Crystal & Space group & Case & Theory & Remark & Result & experiment \\
\hline
C$_{5}$GeSi$_{4}$ & Cm, #8 & (100)-plane biaxial strain: +1.5% & PBEsol & - & cell volume per atom 11 A^3/atom & - \\
AlAsIn$_{2}$Sb$_{2}$ & P3m1, #156 & at 4 gigapascals & SevenNet-l3i5+D3(BJ) (machine-learned potential) & without LO-TO splitting & ω$_{max}$(Γ) 375 cm^-1 & - \\
AuBi & P4/nmm, #129 & at the lattice parameters of InBi & LDA & - & density of states within about 0.4 eV of the Fermi energy 0.730 states/eV per atom & - \\
wurtzite CdTe & P63mc & - & PBE & - & modulus of rigidity (Hill average) 13.40 GPa; aggregate Young's modulus Y (VRH) 35.73 GPa; elastic stiffness c11 54.62 GPa; elastic stiffness c12 28.78 GPa; elastic stiffness c13 22.65 GPa & CdTe (F-43m): shear modulus = 14 GPa (polycrystal, 298 K), Young's modulus = 38.1 GPa (literature aggregate value) \\
O$_{9}$Pb$_{2}$SnTi$_{3}$ & P$\bar{3}$m1, #164 & - & r²SCAN+rVV10 & - & cell volume per atom 12 A^3/atom & - \\
Br$_{3}$K$_{2}$ & R$\bar{3}$c, #167 & at 8 gigapascals & PBE & - & cell volume per atom 27 A^3/atom & - \\
NaMgAs & P4/nmm & at 0.5 GPa & PBEsol & - & lattice constant a 4.356 angstrom; lattice parameter c 7.086 angstrom; crystal density 3.018 g cm⁻³; mean nearest-neighbour (NN) spacing 2.764 angstrom; distance from sodium to the closest atom in its first coordination shell 2.941 angstrom; longest Na–neighbour distance in the first coordination sphere 3.620 angstrom & NaMgAs (P4/nmm) at ambient pressure: a = 4.422 Å \\
AlGaSb$_{2}$ & R3m, #160 & - & HSE06@PBE & - & calculated electronic band gap 0.9 eV & - \\
Sr2SbNbO6 & P4/mmm & - & SevenNet-l3i5 (machine-learned potential) & - & elastic stiffness c44 35.20 GPa & - \\
Cu3Au-type Pt$_{3}$Ti & - & - & EAM (force field) & - & modulus of rigidity (Hill average) 47.56 GPa; aggregate Young's modulus Y (VRH) 133.1 GPa; elastic stiffness c11 261.2 GPa; elastic stiffness c12 199.1 GPa; elastic stiffness c44 63.32 GPa; Poisson's ratio ν$_{H}$ in the Hill approximation 0.399 & - \\
Ca$_{2}$O$_{6}$TiZr & P4/mmm, #123 & - & MACE-MPA-0 (machine-learned potential) & without LO-TO splitting & ω$_{max}$(Γ) 829 cm^-1 & - \\
Mg$_{4}$O$_{5}$Zn & R$\bar{3}$m, #166 & - & PBE & without LO-TO splitting & ω$_{max}$(Γ) 646 cm^-1 & - \\
BaO$_{3}$S & P2$_{1}$/m, #11 & - & SevenNet-l3i5 (machine-learned potential) & - & cell volume per atom 17 A^3/atom & - \\
S$_{2}$Se$_{2}$SnZr & Pm, #6 & +3.6% biaxial strain in (100), no Poisson relaxation & LDA & - & energy relative to the unstrained structure 23.59 meV per atom; half-trace of the in-plane stress tensor (compression negative) 3.709 GPa & - \\
Al$_{8}$Cu$_{2}$NiTi & P422, #89 & - & PBEsol & - & cell volume per atom 15 A^3/atom & - \\
ZrSi3C4 & P3m1 & - & PBEsol & - & cell volume per atom 12 A^3/atom & - \\
InAl2N3 & P3m1 & -4.5% biaxial strain in the (0001) plane & PBE0@PBE & - & calculated electronic band gap 2.7 eV & - \\
HfNbGe4 & F222 & - & PET-MAD-S 1.6 (machine-learned potential) & - & lowest optical phonon frequency at Γ (imaginary shown as negative) 92.54 cm^-1 & - \\
HfMg$_{2}$O$_{6}$Zr & Fm$\bar{3}$m, #225 & - & SCAN & doubtful: it includes the strain energy of another functional's geometry & heat of formation -2.9 eV/atom & - \\
AuNiRhZn & F$\bar{4}$3m, #216 & - & PET-OMat-S (machine-learned potential) & without LO-TO splitting & ω$_{max}$(Γ) 190 cm^-1 & - \\
ScAlO3 & R3c & - & mBJ & doubtful & electron effective mass m* 3.19 m_0 & - \\
O$_{4}$SiSn & Pc, #7 & [010] axis strained uniaxially by +2% & r2SCAN & - & calculated electronic band gap 3.7 eV & - \\
MoReTe$_{4}$ & P$\bar{6}$m2, #187 & - & r²SCAN+rVV10 & - & net magnetization 0.2 μB per atom & - \\
AuGa$_{3}$ & Pm$\bar{3}$n, #223 & - & r²SCAN+SOC & doubtful & density of states within about 0.2 eV of the Fermi energy 0.415 states/eV per atom & - \\